DFT results

## CsKTl2Pb2 [P4mm]
HISS results
remark: doubtful
electronic density of states near the Fermi level (within about 0.2 eV): 0.200 states/eV per atom

## trigonal Ca2MgTe3 [#164]
PET-OMAD-S (machine-learned potential) results
remark: without LO-TO splitting
top zone-centre optical mode: 250 cm-1

## cubic CsKO6Ta2 [#225]
r²SCAN results
formation energy per atom: -2.8 eV atom⁻¹

## monoclinic SSi3Te2Y6 [#12]
r²SCAN results
atomic volume: 26 Å³ per atom

## cubic AuBa2O6Sc [#225]
r²SCAN results
remark: doubtful
mh* (harmonic average over directions): 2.934 mₑ

## cubic Ba2O6SeZn [#225]
GGA-PBEsol results
min. optical phonon freq. at Γ (imag. as negative): 132.1 cm-1

## monoclinic MgO4Zn3 [#6]
r²SCAN results
low-frequency dielectric constant: 8

## tetragonal CInTi2Y [#123]
WC results
atomic volume: 18 Å³ per atom

## cubic Cr4TiV [#216]
HSE results
electronic density of states near the Fermi level (within about 0.2 eV): 0.426 states/eV per atom
GH: 79.58 GPa
Young's modulus (Voigt–Reuss–Hill average): 215.7 GPa
elastic constant C11: 324.2 GPa
elastic constant C12: 209.6 GPa
elastic constant C44: 99.18 GPa

## cubic W [#229], +1.5% [110] uniaxial strain
PET-MAD-S 1.6 (machine-learned potential) results
atomic volume: 16 Å³ per atom
experiment: unstrained W (Im-3m): volume = 15.85 Å³/atom (diffraction)

## hexagonal CuLaP [#194]
SevenNet-0 (machine-learned potential) results
remark: without LO-TO splitting
top zone-centre optical mode: 217 cm-1

## chalcopyrite As2MgSi, (100)-plane biaxial strain: +0.8%
EV93 results
theoretical direct band gap: 1.671 eV
experiment: unstrained As2MgSi (I-42d): optical gap = 1.83 eV (at an unstated temperature)